First-principles data

1. LuCuOS (space group P4/nmm): r2SCAN cell volume per atom 14.6 Å³/atom
2. MnPd3Cu2 (space group Cmmm): r2SCAN cell volume per atom 13.7 Å³/atom
3. Sn7Te10 (space group R-3m): r2SCAN+rVV10 cell volume per atom 31.7 Å³/atom
4. CaSnVO5 (space group C2/c): r2SCAN+U cell volume per atom 13.1 Å³/atom
5. Ca2Pt3Ga (space group R-3m): r2SCAN cell volume per atom 18.5 Å³/atom
6. BaPbHgCl6 (space group P-31c): r2SCAN+rVV10 cell volume per atom 31.9 Å³/atom
7. Cs2NpF8 (space group I4/mmm): r2SCAN cell volume per atom 25.3 Å³/atom
8. Ag2Au3Sb (space group Cmmm): r2SCAN cell volume per atom 18.7 Å³/atom
9. AgSO4 (space group Pnma): r2SCAN cell volume per atom 13.5 Å³/atom
10. CaLa2Y2 (space group P4/mbm): r2SCAN cell volume per atom 36.9 Å³/atom
11. Y2Rh4Ge3Sb (space group P-4m2): r2SCAN cell volume per atom 18.3 Å³/atom
12. Pb3AtBr5 (space group C2/m): r2SCAN+rVV10 cell volume per atom 39.1 Å³/atom
13. Sr2Mn2CmO7 (space group I4/mmm): r2SCAN+U cell volume per atom 12.3 Å³/atom
14. C4H14CuK2N6O8 (space group P21/c): r2SCAN+rVV10 cell volume per atom 9.5 Å³/atom [experiment: volume 10.15 Å³/atom (diffraction)]
15. PtCu6Au3 (space group P21/m): r2SCAN cell volume per atom 13.8 Å³/atom
16. CaLaPd4In2 (space group P-6m2): r2SCAN cell volume per atom 21.4 Å³/atom